Formula; Space group; Case; Functional; Calculated band gap [eV]; experimental value
AuHf₃; P4/mmm; -; MN12-SX; 0.0; -
Ag₂SbAlTe₄; C2; -; r2SCAN0; 1.9; -
Fe2CoPt8; C2/m; -; BEEF-vdW; 0.0; -
CO₂; P4₂/mnm; -; HSE06+D3(BJ); 8.4; -
Ge₃As₂Sb; C2/m; (001)-plane biaxial strain: +3%; HSEsol; 0.7; -
RuScNa₂O₆; I4/mmm; -; hybrid DFT (HSE06); 0.0; -
Li4Ba2SrCaP4; C2/m; -0.75% uniaxial strain along [100]; hybrid DFT (HSE06); 1.5; -
Ga₄PtRu₃; R3̄m; -; DFT-PBEsol; 0.0; -
chalcopyrite CuBSe₂; -; (100)-plane biaxial strain: +0.5%; DFT (r2SCAN); 1.8; -
SnCaSb₂O₈; C2/m; cell parameters taken from CaSnAs₂O₈; HSEsol; 2.9; -
chalcopyrite CuGaS2; I-42d; -1% uniaxial strain along [110]; SCAN0; 3.1; unstrained CuGaS2 (chalcopyrite, I-42d): band gap 2.44 eV
Ni2CuSn4; R-3m; -; hybrid DFT (HSE06); 0.0; -
TiTa₂SiC₄; P3m1; (101̄0)-plane biaxial strain: +1%; hybrid DFT (HSE06); 0.0; -
TaMnCoAl; F-43m; +2.4% biaxial strain in the (110) plane, other dimensions held; GAM; 0.0; -
BiSH; P3m1; cell parameters taken from BiSF; DFT (LDA); 0.5; -
SiO₂; Ia3̄d; under biaxial strain of +1.5% in the (111) plane, other dimensions fixed; hybrid DFT (HSE06); 7.3; unstrained SiO2 (hexagonal, P3121): band gap 8.9 eV (direct)
SnCrMn₂S₆; R3; -; PBEsol+DMFT; 0.0; -
Sc₂STe₂; Cm; -; rev-vdW-DF2; 0.0; -
AuCu₂Y₃; P4/mmm; -; DFT (LDA); 0.0; -
Zn2MoO4; C2/c; +2.4% uniaxial strain along [010]; DFT-PBEsol; 0.6; -
SnFeBiSrO₆; R3; cell parameters taken from SrBiFeTiO₆; PBEsol+DMFT; 3.5; -
ordered Hf₀.₅Zr₀.₅SnS₄; P2/m; +4.5% [100]/[010] shear strain; PBEsol0; 1.6; -
CdPb₅SeTe₅; P3m1; -; DFT-PBEsol; 0.5; -
SeOH₂; Pca2₁; at 1.5 gigapascals; HSE06+D3; 3.2; -
TaScPb₂O₆; P4/mmm; -; PBEsol0; 3.8; -
BaBiSbB2O7; R3; -; hybrid DFT (HSE06); 3.7; -
C26H10N4Te4; P-1; -; HISS+SOC; 0.5; -
Kr; Fm-3m; -; HISS; 9.3; Kr (solid): band gap 11.6 eV (direct)
Ga₃Co₆Fe; P2₁/m; uniaxially strained by -3% along [100]; hybrid DFT (HSE06); 0.0; -
Ag2CdGeSSe3; Cm; -; TPSSh; 0.9; -
β-HgS; F4̄3m; -3.6% strain along [111], no Poisson relaxation; rSCAN; 0.0; HgS (F-43m): optical gap 0.54 eV (film, absorption edge from transmission and reflection)
Sn₃VS₂Se₆; P2/m; -; r2SCAN+rVV10; 0.0; -